Simulation summary

| Crystal | Symmetry | System | experiment | Method | V/N [Å³/atom] |
|---|---|---|---|---|---|
| La6Te4SO | C2/m, No. 12 | at 2 GPa | - | DFT-HSE06 | 28.2 |
| B5AlAs2Sb4 | P3m1, No. 156 | - | - | DFT-PBEsol | 17.7 |
| In6Sb3Te2Se | C2/m | - | - | TM | 27.2 |
| rock-salt CaO | Fm-3m | -1% biaxial strain in the (111) plane | unstrained CaO (Fm-3m): volume = 13.92 Å³/atom (300 K, diffraction) | MS0 | 13.9 |
| Ba4BiSbO8 | Cmmm, No. 65 | - | - | DFT-PBEsol | 17.4 |
| Cs2CdGeCl6 | Fm-3m, No. 225 | - | - | HSE12 | 29.7 |
| Ag5Sn | R32 | - | - | DFT-PBEsol | 17.6 |
| Hf5Cr | Cmmm | - | - | DFT-PBEsol | 19.7 |